Calculated properties

At the PBEsol level, SnSi2 in P3m1 shows a formation energy per atom of 0.13 eV atom⁻¹.
At the LDA level, Cd7ZnS6Se2 in P3m1 (remark: doubtful: it includes the strain energy of another functional's geometry) shows a formation energy per atom of -0.64 eV atom⁻¹.
At the TM level, LiTiPt2 in P4/mmm shows a formation energy per atom of -0.73 eV atom⁻¹.
At the rev-vdW-DF2 level, ordered Hf0.5Zr0.5Fe2 in P-3m1 (remark: doubtful: it includes the strain energy of another functional's geometry) shows a formation energy per atom of -0.30 eV atom⁻¹.
According to vdW-DF-cx, MgZrPdCd in F-43m has a formation energy per atom of -0.41 eV atom⁻¹.
According to LDA, Tl2MnF6 in P-3m1 has a formation energy per atom of -2.52 eV atom⁻¹.
At the PBEsol level, AuAsS4 in C2/c shows a formation energy per atom of 0.04 eV atom⁻¹.
According to r2SCAN, Ga2Al4AsBi5 in P3m1 has a formation energy per atom of -0.07 eV atom⁻¹.
According to MACE-MPA-0 (machine-learned potential), Sc2CuAgO4 in P-6m2 has a formation energy per atom of -2.46 eV atom⁻¹.
At the PBEsol level, PtCu3 in Pm-3m shows a formation energy per atom of -0.13 eV atom⁻¹. Experimentally, it has a formation enthalpy of -43.2 kJ/mol.
According to mBEEF, InAl2As2Sb in Cm (remark: doubtful: it includes the strain energy of another functional's geometry) has a formation energy per atom of -0.43 eV atom⁻¹.
At the HSE06+D3(BJ) level, TiMo2S3Se3 in Cm shows a formation energy per atom of -1.00 eV atom⁻¹.